Simulation summary

In2SeS5 (space group P1) | HSE06+D3(BJ) | bulk modulus: 23 GPa
Cl<sub>2</sub>F<sub>2</sub>La<sub>2</sub>Se (space group R-3m), uniaxially strained by +1.2% along [1-100] | PET-MAD-S 1.6+D3(BJ) (machine-learned potential) (remark: without LO-TO splitting) | highest zone-center phonon frequency: 307 cm-1
ordered Sc<sub>0.5</sub>Al<sub>0.5</sub>N (space group P4/mmm), -0.8% (001) biaxial strain | DFT-HSE06 | calculated band gap: 1.8 eV
AlGa<sub>2</sub>In<sub>2</sub>N<sub>5</sub> (space group I-4m2) | DFT-PBEsol | formation energy: -0.5 eV/atom
Ta3Ir5 (space group Amm2), at 6 GPa | OFR2 | volume: 15 Å³/atom
Cu<sub>2</sub>Ir (space group P-3m1) | DFT-PBEsol | density of states within about 0.2 eV of the Fermi level: 0.698 states/eV per atom | mean Fermi velocity: 4.229 10⁵ m/s | shear modulus (Hill average): 97.56 GPa | Young's modulus (Hill average): 256.9 GPa | elastic constant C11: 423.2 GPa | elastic constant C12: 176.0 GPa
Y2Au2Te (space group P-6m2) | DFT-PBEsol | density of states within about 0.2 eV of the Fermi level: 0.967 states/eV per atom | shear modulus (Hill average): 12.92 GPa | Young's modulus (Hill average): 36.67 GPa | elastic constant C11: 120.3 GPa | elastic constant C12: 99.17 GPa | elastic constant C13: 47.93 GPa
Ag<sub>4</sub>Ga<sub>2</sub>ScZr (space group P-6m2), using the ScZrPd<sub>4</sub>Ga<sub>2</sub> cell parameters | DFT-PBEsol | density of states within about 0.2 eV of the Fermi level: 0.466 states/eV per atom
fergusonite lanthanum orthoniobate (space group C2/c) | mTASK | calculated smallest direct gap: 5.111 eV; vs experimental value: band gap 4.35 eV (monoclinic fergusonite, powder, UV-vis diffuse reflectance)
Ca<sub>2</sub>HfP<sub>4</sub>Zr (space group P2/m) | PBEsol+SOC | density of states within about 0.2 eV of the Fermi level: 0.149 states/eV per atom
CMgScSnTi (space group Pmmm), uniaxially strained by +0.75% along [010] | DFT-HSE06 | calculated band gap: 0.0 eV
ordered GaTe<sub>0.5</sub>S<sub>0.5</sub> (space group R3m) | LDA+SOC | hole mass (harmonic mean over directions): 0.266 m_e
CdZnTe2 (space group I-42d) | PBEsol+D3(BJ) | volume: 30 Å³/atom
Cs<sub>2</sub>F<sub>5</sub>OSb (space group I4mm) | DFT-r2SCAN (remark: doubtful: two programs disagree under PBEsol) | lattice constant a: 6.330 Å | lattice constant c: 9.800 Å | mean distance to the nearest neighbour: 2.205 Å
ordered Hf<sub>0.5</sub>Zr<sub>0.5</sub>Si (space group Amm2) | TASK | density of states within about 0.2 eV of the Fermi level: 0.223 states/eV per atom | mean Fermi velocity: 5.443 10⁵ m/s
Ba<sub>3</sub>BeN<sub>2</sub>O (space group P4/mmm) | MACE-MPA-0 (machine-learned potential) | formation energy: -1.2 eV/atom
YFAt2 (space group Cm) | r2SCAN+D3(BJ) | density: 7.355 g/cm³ | mean distance to the nearest neighbour: 2.830 Å | mean distance from Y to its 3 nearest neighbours: 2.383 Å
GaRuTi (space group Imma) | DFT-PBEsol | volume: 15 Å³/atom
CuMo<sub>2</sub>Nb (space group P4/mmm) | DFT-PBEsol | density of states within about 0.2 eV of the Fermi level: 0.716 states/eV per atom | mean Fermi velocity: 5.437 10⁵ m/s | shear modulus (Hill average): 39.84 GPa | Young's modulus (Hill average): 112.8 GPa | elastic constant C11: 253.7 GPa | elastic constant C12: 252.2 GPa
BaCdIn<sub>3</sub> (space group I-4m2) | DFT-PBEsol | density of states within about 0.2 eV of the Fermi level: 0.328 states/eV per atom | shear modulus (Hill average): 21.15 GPa | Young's modulus (Hill average): 54.42 GPa | elastic constant C11: 65.10 GPa | elastic constant C12: 24.62 GPa | elastic constant C13: 32.64 GPa
α-germanium monotelluride, +1% (0001) biaxial strain | DFT-r2SCAN | energy relative to the unstrained cell: 1.574 meV/atom | mean in-plane stress, positive in tension: 0.894 GPa
CTiW (space group Cm) | DFT-PBEsol | calculated band gap: 0.0 eV
Re<sub>2</sub>S<sub>2</sub>SeTe (space group Imm2) | LAK | formation energy: -0.5 eV/atom
MoSbSi (space group I4mm) | DFT-HSE06 | density of states within about 0.2 eV of the Fermi level: 0.396 states/eV per atom | mean Fermi velocity: 7.459 10⁵ m/s
GaZnZr (space group C2/m) | DFT-PBEsol | lowest optical phonon at the zone centre (negative if imaginary): 65.85 cm⁻¹ | electron-phonon coupling constant λ: 0.241 | electrons' mean free path at 300 K: 8.257 nm
Ba<sub>2</sub>BiKO<sub>5</sub> (space group Immm), -1% (010) biaxial strain | DFT-PBEsol | volume: 18 Å³/atom
A15 trivanadium silicide, uniaxially strained by +0.8% along [111] | AM05 | calculated band gap: 0.0 eV; vs experimental value: unstrained V3Si (Pm-3n): band gap 0 eV (a metal, no gap)
Fe2RuCd3 (space group P4/mmm) | HSEsol (remark: doubtful: the cell isn't fully relaxed) | volume: 16 Å³/atom
tetragonal Ir2 Sm1 Sn2 (space group I4/mmm) | DFT-HSE06 | net magnetic moment: 1.2 μB/atom
LiLa2AuO2Te2 (space group P-4m2) | DFT-HSE06 | calculated smallest direct gap: 2.182 eV
Bi<sub>4</sub>GeMg<sub>2</sub>Pb (space group I-4) | DFT (LDA) | density of states within about 0.2 eV of the Fermi level: 0.111 states/eV per atom
WAlS4 (space group Cmmm) | DFT (LDA) | formation energy: -0.7 eV/atom